CoAg2Mo (space group Cmcm, #63) | MACE-MPA-0 (machine-learned potential) | lowest optical-branch frequency at the BZ center (negative for an imaginary mode): -57.67 cm⁻¹
Fe2CaSi2 (space group I4/mmm, #139), uniaxially strained by -1% along [001] | PBEsol | cell length a: 3.901 angstrom | c-axis lattice parameter: 9.749 angstrom | density: 4.656 g cm⁻³ | mean nearest-neighbour distance: 2.417 angstrom | shortest bond length from Fe to its first coordination sphere: 2.259 angstrom | distance from iron to the furthest atom in its first coordination sphere: 2.259 angstrom; vs measured: unstrained Fe2CaSi2 (I4/mmm): a = 3.939 Å (powder X-ray diffraction)
In4ZnP4Se (space group R3m, #160), (0001) biaxial strain, ε = +0.8% | PBEsol | theoretical band gap: 0.5 eV
Al12PtCu (space group R-3, #148) | r2SCAN | mean atomic volume: 15 Å³ per atom
HgSn2BeSe4 (space group P2/m, #10) | PBEsol | mean atomic volume: 22 Å³ per atom
perfluoronaphthalene (C10F8) | rVV10 | cell length a: 9.186 angstrom | unit-cell parameter b: 6.053 angstrom | c-axis lattice parameter: 8.704 angstrom | density: 2.095 g cm⁻³ | mean nearest-neighbour distance: 1.358 angstrom | β (conventional cell): 117.0 °
BiSb5Te9 (space group P3m1, #156) | rVV10 (remark: without LO-TO splitting) | top zone-centre optical mode: 156 cm⁻¹
In2Al6Sb5As3 (space group P3m1) | rSCAN (remark: doubtful: it includes the strain energy of another functional's geometry) | enthalpy of formation: -0.3 eV atom⁻¹
Am (space group I4/mmm) | LDA | density of states within about 0.4 eV of the Fermi energy: 1.620 states/eV per atom | max. atomic spin moment ms: 5.692 μ_B
NdMg2La (space group Fm-3m) | SOGGA (remark: not the ground state) | enthalpy of formation: 0.0 eV atom⁻¹
CuMg2 (space group Fm-3m, #225) | LDA | lowest optical-branch frequency at the BZ center (negative for an imaginary mode): 198.6 cm⁻¹
Ag2CoSnS4 (space group I-4), +0.5% biaxial strain in the (001) plane | PBEsol | magnetization M: 0.0 μ_B/atom
Au4Mo (space group C2/m, #12) | PBEsol | shortest bond length from Mo to its first coordination sphere: 2.835 angstrom | distance from molybdenum to the furthest atom in its first coordination sphere: 2.865 angstrom
L12 Pd3Fe, at 7.5 GPa | HSEsol | magnetization M: 1.1 μ_B/atom; vs measured: Pd3Fe (Cu3Au type, Pm-3m) at ambient pressure: saturation moment per atom = 1 μB (approximate value)
AlCuIrZr (space group P4/nmm, #129) | PBEsol | reflectance at 589 nm: 47.57 % | optical constant n at 589 nm: 2.669 | k (589 nm): 2.627 | optical constant n at 193 nm: 1.673 | k (193 nm): 2.646
Cr2W4NbZrN4 (space group I4mm, #107), uniaxially strained by +1.2% along [001] | r2SCAN | density of states within about 0.4 eV of the Fermi energy: 0.349 states/eV per atom | longitudinal stress in uniaxial tension (+) or compression (−): 4.995 GPa
PdSc2Si2 (space group C2/m, #12), uniaxially strained by +2.4% along [001] | HSE06 (remark: doubtful: the average over energy may be far from the value at the Fermi level itself, and can even change the other way) | density of states within about 0.2 eV of the Fermi energy: 0.554 states/eV per atom
SeO2 (selenious anhydride) (space group Pmc2_1, #26), (010) biaxial strain, ε = -2% | CHGNet 0.3.0+D3(BJ) (machine-learned potential) (remark: doubtful: it relaxed to a cell whose proportions differ from the given one's by over 8%) | ΔE vs. the undeformed cell: 2.053 meV per atom | average in-plane stress (tensile positive): -1.364 GPa
C14H12N2S4 (space group P-1, #2) | HSE06+D3(BJ) | theoretical lowest direct bandgap: 1.606 eV | directionally averaged hole effective mass (harmonic mean): 3.973 m_e
Bi2Al2Ca (space group P6_3/mmc, #194), using the CaIn2Bi2 cell parameters | PBEsol | elastic stiffness constant C44: 17.21 GPa | Poisson's ratio from the Hill-averaged bulk and shear moduli: 0.190 | longitudinal wave speed cL in a polycrystal: 3.105 km/s | isotropic aggregate VS: 1.920 km/s | elastic-constant Debye temperature TD: 195.2 K
GeSe (germanium(II) selenide) (space group P6_3/mmc, #194), (10-10) biaxial strain, ε = -1.2% | HISS | theoretical band gap: 0.0 eV; vs measured: unstrained GeSe (Pnma): band gap = 1.0 eV (single crystal, optical absorption)
RbFeF6 (space group R-3) | MS1 | magnetization M: 0.4 μ_B/atom
Ga2Zn4La (space group Cmmm, #65) | mBEEF | density of states within about 0.2 eV of the Fermi energy: 0.320 states/eV per atom
In2Au6Ag (space group C2/m, #12) | PBEsol | enthalpy of formation: -0.1 eV atom⁻¹